Computed values

1. La2Na2O10Si3 in I4/mmm, -2.4% equibiaxial strain in (001): B3LYP calculated direct gap E_g,dir 5.427 eV
2. ordered InGa0.5Al0.5S3 in R3, R3 ordered phase, 100% dissimilar pairs: PW91 (remark: doubtful: it includes the strain energy of another functional's geometry) ΔE relative to the R3 ordered structure (75% unlike pairs) 0.070 meV/atom
3. CuGaO2 in R3m, at 1.5 GPa: PBE calculated bandgap 0.00 eV [measured: CuGaO2 (delafossite) at ambient pressure: optical gap = 3.6 eV (direct absorption edge)]
4. Mo2Ti in I4/mmm: PBE bulk modulus B 195 GPa
5. Mg6Se5Te in R3: LDA E_form -1.17 eV/atom
6. MoRu in P-6m2, under an applied pressure of 2.5 GPa: r2SCAN lowest ω_opt(Γ) (< 0 if imaginary) 128.8 cm⁻¹
7. ordered ScIn0.5Ga0.5O3 in R3, +1% equibiaxial strain in (0001): r²SCAN+rVV10 (remark: doubtful) orientationally averaged effective hole mass (harmonic average) 2.331 mₑ
8. Ag2PbSi in P63/mmc: r2SCAN average volume per atom 22.4 Å³ per atom
9. FeGd3Tl10 in Pmmm: PBE+U average volume per atom 27.9 Å³ per atom
10. cubic BaSnO3 in Pm-3m: LDA shear modulus (VRH average) 105.0 GPa, aggregate Young's modulus Y (VRH) 260.4 GPa, elastic constant C11 308.6 GPa, elastic constant C12 95.52 GPa, elastic constant C44 104.0 GPa [measured: shear modulus = 99.9 GPa (cubic, ceramic), Young's modulus = 244 GPa (cubic, ceramic)]
11. sellaite (magnesium fluoride), -2.4% equibiaxial strain in (001): GW (G0W0@LDA) calculated bandgap 11.95 eV [measured: unstrained MgF2 (P42/mnm): band gap = 12.0 eV]
12. AlGa5N6 in Cm: PET-OMAD-S+D3(BJ) (machine-learned potential) bulk modulus B 193 GPa
13. ordered CdS0.5Se0.5 in P-4m2: PBE shear modulus (VRH average) 16.01 GPa, aggregate Young's modulus Y (VRH) 43.34 GPa, elastic constant C11 76.06 GPa, elastic constant C12 28.68 GPa, elastic constant C13 43.13 GPa
14. B3InN4 in P-43m: r²SCAN+D4 average volume per atom 8.0 Å³ per atom
15. hcp Hf in P63/mmc: PBEsol average volume per atom 21.5 Å³ per atom [measured: volume = 22.38 Å³/atom (diffraction)]
16. Pt7Li in Fm-3m, on the lattice of Pt7Cu: GFN1-xTB (tight binding) shear modulus (VRH average) 16.67 GPa, aggregate Young's modulus Y (VRH) 47.97 GPa, elastic constant C11 165.0 GPa, elastic constant C12 114.5 GPa, elastic constant C44 12.54 GPa, ν_H 0.439